First-principles data

C₃Hf₂Zr (Cmmm) | PBEsol | density of states within about 0.4 eV of the Fermi level 0.143 states/eV per atom
orthorhombic CW₂, -0.8% biaxial strain in the (001) plane | rev-vdW-DF2 | density of states within about 0.4 eV of the Fermi level 0.485 states/eV per atom
Al₈CoY₂ (P4/mmm), at 10 GPa | WC | density of states within about 0.4 eV of the Fermi level 0.298 states/eV per atom
HgMgSe₁₀ (C2/m) | WC | density of states within about 0.4 eV of the Fermi level 0.231 states/eV per atom
Zr2W3Ti3Si8 (Pmm2), +1.5% uniaxial strain along [001], other dimensions held | PBE | density of states within about 0.4 eV of the Fermi level 0.586 states/eV per atom
C₄Nb₃Ta₃Ti₂ (P3m1), -1.5% uniaxial strain along [0001], other dimensions held | PBEsol | density of states within about 0.4 eV of the Fermi level 0.574 states/eV per atom | energy relative to the unstrained cell 3.981 meV/atom | uniaxial stress, positive in tension -6.586 GPa
C₇NbTa₆ (R-3m), at 9 GPa | RPBE | density of states within about 0.4 eV of the Fermi level 0.301 states/eV per atom
GeNb₃O₈ (P4/mmm) | PBE (remark: doubtful) | density of states within about 0.4 eV of the Fermi level 0.382 states/eV per atom
O₄TaTi (Pmn2₁) | SCAN | density of states within about 0.4 eV of the Fermi level 0.395 states/eV per atom | spin polarisation near the Fermi level 45.54 % | largest spin moment on one atom 0.439 μB
PtS₂Se₆W₃ (P3m1), +4.5% shear strain between [1-100] and [0001] | PBE+D3(BJ) | density of states within about 0.4 eV of the Fermi level 0.232 states/eV per atom | energy relative to the unstrained cell 2.412 meV/atom | shear stress 0.831 GPa
Al₂FeO₄ (Fd-3m) | PBEsol (remark: doubtful) | density of states within about 0.4 eV of the Fermi level 0.401 states/eV per atom
C₅HfNNb₃Ti₂ (Cm), +4.5% shear strain between [001] and [010] | r2SCAN | density of states within about 0.4 eV of the Fermi level 0.284 states/eV per atom | energy relative to the unstrained cell 15.36 meV/atom | shear stress 9.976 GPa
IrCu3Al8 (C222), +1% biaxial strain in the (001) plane | r2SCAN | density of states within about 0.4 eV of the Fermi level 0.363 states/eV per atom | mean in-plane stress, positive in tension 1.982 GPa
Ga₃Hf₃Ti₂ (P6₃/mcm), -1.2% biaxial strain in the (0001) plane | revPBE (remark: doubtful: the average over energy may be far from the value at the Fermi level itself, and can even change the other way) | density of states within about 0.4 eV of the Fermi level 0.825 states/eV per atom
FeMnNi₂ (Imm2), +0.5% biaxial strain in the (001) plane | PBEsol | density of states within about 0.4 eV of the Fermi level 1.371 states/eV per atom | largest spin moment on one atom 2.291 μB | energy relative to the unstrained cell 0.512 meV/atom | mean in-plane stress, positive in tension 1.423 GPa
Fe₂MnPd₄Pt₅ (Pmm2), +1% uniaxial strain along [010] | PBEsol | density of states within about 0.4 eV of the Fermi level 0.937 states/eV per atom | spin polarisation near the Fermi level -22.20 % | largest spin moment on one atom 3.724 μB | energy relative to the unstrained cell 0.659 meV/atom | uniaxial stress, positive in tension 1.695 GPa
O₈Ru₃W (P2/m), +4.5% biaxial strain in the (001) plane, other dimensions held | r2SCAN (remark: doubtful: the average over energy may be far from the value at the Fermi level itself, and can even change the other way) | density of states within about 0.4 eV of the Fermi level 0.596 states/eV per atom
CMo₄P₂ (P-62m) | SCAN | density of states within about 0.4 eV of the Fermi level 0.574 states/eV per atom
AlCo6P4 (P-6m2) | LDA | density of states within about 0.4 eV of the Fermi level 0.601 states/eV per atom
CrSb₂ (Pnn2), -3.6% uniaxial strain along [010], other dimensions held | PBEsol | density of states within about 0.4 eV of the Fermi level 0.378 states/eV per atom | largest spin moment on one atom 2.359 μB | energy relative to the unstrained cell 16.46 meV/atom | uniaxial stress, positive in tension -6.884 GPa [observed: unstrained CrSb2 (Pnnm): ordered moment = 1.94 μB (for Cr, by neutron diffraction)]
MoNbO₈Ti₂ (C2/m), at 8 GPa | LDA+U | density of states within about 0.4 eV of the Fermi level 0.234 states/eV per atom | spin polarisation near the Fermi level 12.93 % | largest spin moment on one atom 1.639 μB
Co₂Pd₃Si₁₀ (I4/mmm), -0.8% biaxial strain in the (001) plane | vdW-DF | density of states within about 0.4 eV of the Fermi level 0.343 states/eV per atom | energy relative to the unstrained cell 0.345 meV/atom | mean in-plane stress, positive in tension -0.598 GPa
CNNbTi (Cm) | PBE | density of states within about 0.4 eV of the Fermi level 0.342 states/eV per atom
Cd8STe7 (Pmmm) | PBEsol (remark: doubtful) | density of states within about 0.4 eV of the Fermi level 0.329 states/eV per atom
Al₈CoLu₂ (P4/mmm), +2.25% shear strain between [100] and [001] | PBE | density of states within about 0.4 eV of the Fermi level 0.316 states/eV per atom
As₅GaIn₅N (P3m1) | PBEsol | density of states within about 0.4 eV of the Fermi level 0.116 states/eV per atom
O₇OsSr₃Zr (I4mm) | optB88-vdW | density of states within about 0.4 eV of the Fermi level 0.281 states/eV per atom | spin polarisation near the Fermi level -0.04 %
Mo₃S₇TaTe (Cm), -1.5% biaxial strain in the (100) plane | r2SCAN+D3(BJ) (remark: doubtful) | density of states within about 0.4 eV of the Fermi level 0.253 states/eV per atom
Hf6ZrC4N3 (R3m) | PBEsol | density of states within about 0.4 eV of the Fermi level 0.203 states/eV per atom
HfSi₄Zr (P2/c), on the lattice of HfTiSi4 | PBE | density of states within about 0.4 eV of the Fermi level 0.308 states/eV per atom
C₅Ge₃Si₈ (Cm) | LAK | density of states within about 0.4 eV of the Fermi level 0.074 states/eV per atom
As₂Nb₅P₄Ta (Imm2), +1% uniaxial strain along [001], other dimensions held | PBEsol | density of states within about 0.4 eV of the Fermi level 0.271 states/eV per atom | energy relative to the unstrained cell 1.158 meV/atom | uniaxial stress, positive in tension 2.661 GPa